Calculated properties

GeCl2F2 (space group P21/c)
functional: r2SCAN+D4
lattice energy (E_latt): 34.8 kJ mol⁻¹

potassium lead oxide (K2Pb2O3) (space group #199), no spin
functional: GGA-PBE
average volume per atom: 23.0 Å^3/atom
measured: K2Pb2O3 (I213): volume 21.31 Å³/atom (diffraction)